Calculated properties

With GGA-PBE, we obtain for C [Fd-3m, #227] a volume of 5.7 Å3/atom. When it is measured, the volume is 5.67 Å³/atom (diffraction).

With r²SCAN, we obtain for ThSbTe [P4/nmm, #129] (under biaxial strain of +0.5% in the (001) plane) a volume of 30.4 Å3/atom.

With SevenNet-0 (machine-learned potential), we obtain for L10 FePt (under biaxial strain of -1.6% in the (001) plane) a volume of 13.8 Å3/atom. As measured, unstrained FePt (P4/mmm) has a volume of 13.80 Å³/atom (diffraction).

Calculations on barium strontium titanium oxide (BaSr2Ti3O9) [P4/mmm, #123] with PET-OMat-S (machine-learned potential) yield a volume of 12.5 Å3/atom.

Calculations on Ca2Hg2CSe [P-6, #174] with GGA-PBE yield a volume of 22.5 Å3/atom.

With rev-vdW-DF2, we obtain for Pb8C7Ge [P3m1, #156] (pressure: 2 GPa) a volume of 19.8 Å3/atom.

With GGA-PBEsol, we obtain for barium strontium zirconium oxide (BaSrZr2O6) [P4/mmm, #123] (pressure: 3 GPa) a volume of 14.1 Å3/atom.

Calculations on In2TeS [Fmmm, #69] with GGA-PBE yield a volume of 31.1 Å3/atom.

With GGA-PBE, we obtain for the Pd-Ni compound PdNi [R-3m, #166] (under biaxial strain of -1.5% in the (0001) plane) a volume of 13.1 Å3/atom.

Calculations on lead tin carbide (PbSn2C3) [P3m1, #156] (uniaxial strain ∥ [0001]: -1%) with SevenNet-0 (machine-learned potential) yield a volume of 17.0 Å3/atom.

With GGA-PBE, we obtain for GaBP2 [R3m, #160] (uniaxial strain ∥ [0001]: +1%) a volume of 16.2 Å3/atom.

With r²SCAN, we obtain for B2 TaW a volume of 16.9 Å3/atom.

Calculations on hexagonal WC [P-6m2, #187] with GGA-PBE yield a volume of 10.6 Å3/atom. As measured, it has a volume of 10.38 Å³/atom (diffraction).

With PBE+D3, we obtain for cubic perovskite RbZnF3 (under biaxial strain of +1% in the (110) plane) a volume of 14.9 Å3/atom. As measured, unstrained RbZnF3 (P63/mmc) has a volume of 14.50 Å³/atom (diffraction).

With GFN1-xTB (tight binding), we obtain for Ga4PAs2Sb [P3m1] a volume of 24.8 Å3/atom.

Calculations on Ta2Re2SeTe7 [P3m1] (at 1.5 GPa) with rVV10 yield a volume of 25.9 Å3/atom.

Calculations on GaAlO3 [R-3] (-0.75% biaxial strain in the (0001) plane) with MACE-MPA-0 (machine-learned potential) yield a volume of 9.2 Å3/atom.

Calculations on B4NP2As [Amm2] (at 12 GPa) with GFN1-xTB (tight binding) yield a volume of 10.2 Å3/atom.

Calculations on Cd4S2TeSe [Pm, #6] (ordered Pm structure with 46% unlike-atom pairs) with Stillinger-Weber (force field) yield a volume of 27.6 Å3/atom.

Calculations on the V-Fe-Au compound V6FeAu [Pm-3, #200] with GGA-PBEsol yield a volume of 13.0 Å3/atom.

With r²SCAN, we obtain for indium oxide (In2O3) [R-3, #148] a volume of 13.5 Å3/atom. In experiments on In2O3 (R-3c), the volume is 12.61 Å³/atom (diffraction).

With GGA-PBE, we obtain for Pt3IrAl4 [R3] (-1% uniaxial strain along [0001]) a volume of 14.7 Å3/atom.

With SevenNet-l3i5 (machine-learned potential), we obtain for Cs2Zn3N2S [P6/mmm] a volume of 27.6 Å3/atom.

With r2SCAN+D3(BJ), we obtain for FeOCl-type ZrNBr (under biaxial strain of +1.6% in the (001) plane) a volume of 21.9 Å3/atom. In the lab, unstrained ZrNBr (Pmmn) shows a volume of 21.37 Å³/atom (diffraction).